Computed values

Within r²SCAN, CdSn5Te6 (C2/m) (+2% uniaxial strain along [010]) is found to have a lattice constant a of 7.704 Å, a b lattice parameter of 13.68 Å, a c lattice constant of 7.708 Å, a density ρ of 6.401 g/cm^3, a mean nearest-neighbor separation of 3.126 Å and a shortest Te nearest-neighbour distance of 3.081 Å.
RuTiHf2 (P4/mmm) (-0.75% biaxial strain in the (001) plane) was studied in r²SCAN, where its lattice constant a equals 3.200 Å, its c lattice constant equals 7.081 Å, its density ρ equals 11.59 g/cm^3, its mean nearest-neighbor separation equals 2.826 Å, its shortest Hf nearest-neighbour distance equals 2.777 Å and its maximum first-shell bond length around hafnium equals 3.222 Å.
Within GGA-PBEsol, ZrSiSe (P4/nmm) is found to have a lattice constant a of 3.603 Å, a c lattice constant of 8.311 Å, a density ρ of 6.105 g/cm^3 and a mean nearest-neighbor separation of 2.676 Å. As measured, it has a = 3.63, c = 8.36 Å (PbFCl type, X-ray diffraction) and a density of 5.98 g/cm³ (tetragonal, X-ray density).
VTi2Si3 (Amm2) (-0.5% biaxial strain in the (010) plane) was studied in r²SCAN, where its lattice constant a equals 3.547 Å, its b lattice parameter equals 3.760 Å, its c lattice constant equals 12.42 Å, its density ρ equals 4.628 g/cm^3, its mean nearest-neighbor separation equals 2.590 Å and its shortest V nearest-neighbour distance equals 2.594 Å.
SrRbCl3 (P4/mbm) was studied in HSE, where its lattice constant a equals 7.778 Å, its c lattice constant equals 5.724 Å, its density ρ equals 2.680 g/cm^3 and its mean nearest-neighbor separation equals 2.983 Å.
Within r²SCAN, LiMgFeO3 (Imm2) is found to have a lattice constant a of 2.955 Å, a b lattice parameter of 4.076 Å, a c lattice constant of 8.922 Å, a density ρ of 4.176 g/cm^3 and a mean nearest-neighbor separation of 2.035 Å.
Ni2PdCuMn4 (Cmmm) (at 10 GPa) was studied in GGA-PBEsol, where its lattice constant a equals 4.893 Å, its b lattice parameter equals 9.827 Å, its c lattice constant equals 3.610 Å, its density ρ equals 9.701 g/cm^3, its mean nearest-neighbor separation equals 2.378 Å and its ⟨d⟩ from the Cu site to its 12 NNs equals 2.495 Å.
PtCo2PdGe2 (Amm2) (at 4.5 GPa) was studied in GGA-PBEsol, where its lattice constant a equals 5.140 Å, its b lattice parameter equals 4.394 Å, its c lattice constant equals 6.955 Å, its density ρ equals 11.94 g/cm^3, its mean nearest-neighbor separation equals 2.415 Å and its shortest Ge nearest-neighbour distance equals 2.387 Å.
Within GGA-PBEsol, HfIn3Sc3Se8 (R-3m) is found to have a lattice constant a of 7.619 Å, a c lattice constant of 22.55 Å, a density ρ of 5.665 g/cm^3 and a mean nearest-neighbor separation of 2.765 Å.
Within HSE, hexagonal NiSrO3 is found to have a lattice constant a of 5.385 Å, a c lattice constant of 4.733 Å, a density ρ of 5.430 g/cm^3 and a mean nearest-neighbor separation of 2.016 Å. In the lab, NiSrO3 (P63/mmc) shows a = 5.354, c = 4.856 Å (powder X-ray diffraction).
tetragonal CrB (at 10 GPa) was studied in r²SCAN, where its lattice constant a equals 2.874 Å, its c lattice constant equals 15.46 Å, its density ρ equals 6.532 g/cm^3, its mean nearest-neighbor separation equals 1.941 Å, its shortest Cr nearest-neighbour distance equals 2.125 Å and its maximum first-shell bond length around chromium equals 2.232 Å. In experiments on CrB (MoB type (low-temperature modification), I41/amd) at ambient pressure, a = 2.94, c = 15.72 Å. In experiments on CrB (tetragonal, I41/amd) at ambient pressure, the density is 6200 kg/m³.
AlScY2O6 (R-3) was studied in GGA-PBEsol, where its lattice constant a equals 5.467 Å, its c lattice constant equals 13.04 Å, its density ρ equals 5.104 g/cm^3, its mean nearest-neighbor separation equals 1.984 Å, its shortest Sc nearest-neighbour distance equals 2.074 Å and its maximum first-shell bond length around scandium equals 2.074 Å.
Within r²SCAN, NbW (Amm2) (+1.6% uniaxial strain along [001]) is found to have a lattice constant a of 3.207 Å, a b lattice parameter of 4.526 Å, a c lattice constant of 13.96 Å, a density ρ of 13.61 g/cm^3, a mean nearest-neighbor separation of 2.767 Å and a shortest Nb nearest-neighbour distance of 2.773 Å.
WFeNi6 (P4/mmm) (at 5 GPa) was studied in GGA-PBEsol, where its lattice constant a equals 3.527 Å, its c lattice constant equals 7.005 Å, its density ρ equals 11.28 g/cm^3, its mean nearest-neighbor separation equals 2.474 Å, its shortest Ni nearest-neighbour distance equals 2.467 Å and its maximum first-shell bond length around nickel equals 2.504 Å.
Within r²SCAN, In6N2P3Sb (Pm) (+0.5% biaxial strain in the (010) plane) is found to have a lattice constant a of 5.715 Å, a b lattice parameter of 3.967 Å, a c lattice constant of 12.32 Å, a density ρ of 5.541 g/cm^3, a mean nearest-neighbor separation of 2.369 Å and a shortest Sb nearest-neighbour distance of 2.755 Å.
Cu3Pt (Pm-3m) was studied in r²SCAN, where its lattice constant a equals 3.685 Å, its density ρ equals 12.80 g/cm^3, its mean nearest-neighbor separation equals 2.605 Å, its shortest Pt nearest-neighbour distance equals 2.605 Å and its maximum first-shell bond length around platinum equals 2.605 Å. When Cu3Pt (Pm-3m) is measured, a = 3.682 Å (ordered Cu3Au type).
Within r²SCAN, ordered Ge0.5Si2Sn0.5C2 (I-4) is found to have a lattice constant a of 7.428 Å, a c lattice constant of 4.756 Å, a density ρ of 4.451 g/cm^3 and a mean nearest-neighbor separation of 1.982 Å.
Within r2SCAN+D3(BJ), C12H4F4Cl2O2 (P-1) (at 2 GPa) is found to have a lattice constant a of 5.332 Å, a b lattice parameter of 5.371 Å, a c lattice constant of 9.384 Å, a density ρ of 2.068 g/cm^3, a mean nearest-neighbor separation of 1.266 Å and a shortest C nearest-neighbour distance of 1.080 Å.
CdNiLa2O6 (R-3) (R-3 order with 57% unlike pairs) was studied in r²SCAN, where its lattice constant a equals 5.757 Å, its c lattice constant equals 13.25 Å, its density ρ equals 7.140 g/cm^3 and its mean nearest-neighbor separation equals 2.022 Å.
Within r²SCAN, NiPtZr2Si4 (Pm) (-1.5% biaxial strain in the (100) plane) is found to have a lattice constant a of 6.128 Å, a b lattice parameter of 3.010 Å, a c lattice constant of 6.779 Å, a density ρ of 7.286 g/cm^3, a mean nearest-neighbor separation of 2.485 Å and a shortest Ni nearest-neighbour distance of 2.367 Å.
AlSn5Co6 (Cmmm) was studied in r²SCAN, where its lattice constant a equals 4.352 Å, its b lattice parameter equals 13.10 Å, its c lattice constant equals 6.151 Å, its density ρ equals 9.223 g/cm^3, its mean nearest-neighbor separation equals 2.630 Å and its shortest Co nearest-neighbour distance equals 2.598 Å.
SrCaNi4F12 (C2/m) (+1% biaxial strain in the (001) plane) was studied in HSE, where its lattice constant a equals 11.54 Å, its b lattice parameter equals 9.196 Å, its c lattice constant equals 5.208 Å, its density ρ equals 4.002 g/cm^3, its mean nearest-neighbor separation equals 2.047 Å and its shortest F nearest-neighbour distance equals 1.994 Å.
Within r²SCAN, Mo3V (Fm-3m) (at 5 GPa) is found to have a lattice constant a of 6.175 Å, a density ρ of 9.558 g/cm^3 and a mean nearest-neighbor separation of 2.674 Å.
Within r²SCAN, ordered In0.6Al0.4As0.4Sb0.6 (R3m) (-2% biaxial strain in the (0001) plane) is found to have a lattice constant a of 4.296 Å, a c lattice constant of 54.82 Å, a density ρ of 5.194 g/cm^3, a mean nearest-neighbor separation of 2.639 Å, a shortest Sb nearest-neighbour distance of 2.659 Å and a maximum first-shell bond length around antimony of 2.798 Å.
Within r²SCAN, ZnHg2Cd3Te6 (Cm) (+3% biaxial strain in the (001) plane) is found to have a lattice constant a of 20.57 Å, a b lattice parameter of 4.726 Å, a c lattice constant of 8.998 Å, a density ρ of 6.135 g/cm^3, a mean nearest-neighbor separation of 2.801 Å and a shortest Zn nearest-neighbour distance of 2.676 Å.
double perovskite WCa3O6 (at 1.5 GPa) was studied in HSE, where its lattice constant a equals 5.523 Å, its b lattice parameter equals 5.802 Å, its c lattice constant equals 9.688 Å, its density ρ equals 5.193 g/cm^3, its mean nearest-neighbor separation equals 2.032 Å and its shortest O nearest-neighbour distance equals 1.909 Å. When WCa3O6 (P21/c) is measured, a = 5.546, b = 5.809 Å (powder X-ray diffraction, on the paper's own axes).
Within r²SCAN, AlGaZnS4 (I-4) (at 1 GPa) is found to have a lattice constant a of 5.267 Å, a c lattice constant of 10.33 Å, a density ρ of 3.365 g/cm^3, a mean nearest-neighbor separation of 2.269 Å, a shortest S nearest-neighbour distance of 2.254 Å and a maximum first-shell bond length around sulfur of 2.331 Å.
Ag3V (I4/mmm) was studied in GGA-PBEsol (remark: not the ground state), where its lattice constant a equals 4.027 Å, its c lattice constant equals 8.025 Å, its density ρ equals 9.557 g/cm^3 and its mean nearest-neighbor separation equals 2.842 Å.
Within HSE, ZnN6 (C2) (-1% biaxial strain in the (001) plane) is found to have a lattice constant a of 11.04 Å, a b lattice parameter of 5.692 Å, a c lattice constant of 7.293 Å, a density ρ of 2.415 g/cm^3, a mean nearest-neighbor separation of 1.280 Å and a shortest N nearest-neighbour distance of 1.133 Å.
ordered FeS0.25Te0.75 (P4mm) was studied in rev-vdW-DF2, where its lattice constant a equals 3.634 Å, its c lattice constant equals 12.17 Å, its density ρ equals 6.592 g/cm^3, its mean nearest-neighbor separation equals 2.403 Å, its shortest Te nearest-neighbour distance equals 2.480 Å and its maximum first-shell bond length around tellurium equals 2.572 Å.
Mo2Ag3CuTe8 (F222) (+1% biaxial strain in the (010) plane) was studied in r2SCAN+rVV10, where its lattice constant a equals 11.97 Å, its b lattice parameter equals 11.94 Å, its c lattice constant equals 12.27 Å, its density ρ equals 6.056 g/cm^3, its mean nearest-neighbor separation equals 2.610 Å and its shortest Ag nearest-neighbour distance equals 2.733 Å.
Within r2SCAN+D3(BJ), Nb2PdS6 (C2/m) (+2.4% biaxial strain in the (010) plane) is found to have a lattice constant a of 12.09 Å, a b lattice parameter of 3.258 Å, a c lattice constant of 10.18 Å, a density ρ of 4.450 g/cm^3, a mean nearest-neighbor separation of 2.411 Å and a shortest Pd nearest-neighbour distance of 2.344 Å.